formula, symmetry, case, method, remark, result, expt.
Sc2C, P-3m1, (01-12)-oriented surface, r²SCAN+rVV10, -, work function 3.21 eV, -
Ni12Sc2P7, P-6, (12-31)-oriented surface, RPBE, -, adsorption energy of whole H2 in RPBE -0.08 eV, -
Pb2NbTi3C2, P3m1, -, DFT-r2SCAN, -, volume 15.8 Å³/atom, -
Zr4GeTe5, C2/m, (100)-oriented surface, r²SCAN+rVV10, -, work function 5.03 eV, -
Bi15GaZr8O40, P1, -, r²SCANh, -, net magnetic moment 0.00 μB/atom, -
TaYC2, R-3m, -, r²SCAN+rVV10, -, density 9.33 g/cm³; energy above competing phases -15 meV/atom; cohesive energy 7.69 eV/atom; states at Fermi level 0.14 per eV per atom, -
CsSbI4, C2/c, -, G0W0@r²SCAN (with r²SCAN's spin-orbit coupling added), -, computed least direct gap by G0W0 with spin-orbit coupling 3.22 eV; computed excess of the least direct gap over the band gap by G0W0 with spin-orbit coupling 0.05 eV, -
Nb2NiSe5, Cmcm, -, r²SCAN+rVV10, -, net magnetic moment 0.00 μB/atom, -
Mo3InS3, P6_3/m, (31-40)-oriented surface, DFT-r2SCAN, perhaps lowered by a distortion, surface energy 0.15 J/m2, -
Sr3Ga2O6, P21, -, r²SCAN+rVV10, or more, hole mass in the heaviest direction 50 mₑ, -
ScBiTe3, R3m, (0001)-oriented surface, r²SCAN+D4, -, surface energy 0.20 J/m2, -
Ga2Ca2GeO7, P2_1, (001)-oriented surface, DFT-r2SCAN, -, surface energy 1.20 J/m2, -
Pt4NaS8, R-3m, -, DFT-r2SCAN, -, shear modulus 12 GPa; Young's modulus 33 GPa, -
Zr3Ru4In, R-3m, (0001) surface, DFT-r2SCAN, -, surface energy 2.21 J/m2, -
MoHfC2, R3m, (02-21)-oriented surface, DFT-r2SCAN, -, surface energy 2.94 J/m2, -
orthorhombic AlYO3, -, (100)-oriented surface, DFT-r2SCAN, -, adsorption energy of whole H2O in r2SCAN -1.12 eV, -
LiSiF5, C2/c, (110)-oriented surface, r²SCAN+rVV10, -, surface energy 0.40 J/m2, -
Ta2Te, P4/nmm, -, DFT-r2SCAN, -, shear modulus 21 GPa; Young's modulus 57 GPa, -
HfBaN2, P4/nmm, -, DFT-HSE06, -, computed least direct gap 2.31 eV; computed band gap with spin-orbit coupling 2.20 eV, "smallest direct gap 2.18 eV (298 K, diffuse reflectance), band gap 2.17 eV (polycrystal, optical absorption edge)"
TlGe3SbTe5, R3m, -, r²SCAN+rVV10, -, density 6.67 g/cm³; energy above competing phases 26 meV/atom; cohesive energy 3.08 eV/atom, -
AlHf2, I4/mcm, (111)-oriented surface, DFT-r2SCAN, -, work function 3.99 eV, -
La7Bi3N2, I4/mmm, -, r²SCAN+rVV10, -, shear modulus 32 GPa; Young's modulus 81 GPa, -
ZnAgTh2Si2, Pmm2, -, r²SCAN+rVV10, -, volume 21.6 Å³/atom, -
Hf3C2O, C2/m, -, DFT-PBEsol, -, density 13.19 g/cm³; energy above competing phases 22 meV/atom; states at Fermi level 0.25 per eV per atom, -
Pt2KSe3, R-3m, -, r²SCAN+rVV10, -, formation energy -0.71 eV/atom, -
CaS3O10, P2_1/c, -, DFT-r2SCAN, -, electron self-trapping energy 3.62 eV; depth of the self-trapped electron's level 6.08 eV, -
W2Ni21B6, Fm-3m, -, DFT-r2SCAN, -, net magnetic moment 0.00 μB/atom, -
MgGeAs2, I-42d, -, r²SCAN+rVV10, -, net magnetic moment 0.00 μB/atom, -
SnCu5Sc12, Immm, -, DFT-r2SCAN, -, density 4.38 g/cm³; energy above competing phases 27 meV/atom; cohesive energy 4.20 eV/atom; states at Fermi level 0.62 per eV per atom, -
CdGa4Sb4S, Cm, -, DFT-HSE06, -, computed band gap 0.83 eV, -
SrBePO4F, P2_1/c, -, DFT-HSE06, -, computed band gap 8.05 eV, -
TaP, I41md, (001) surface, RPBE, -, adsorption energy of CO by RPBE -2.30 eV, -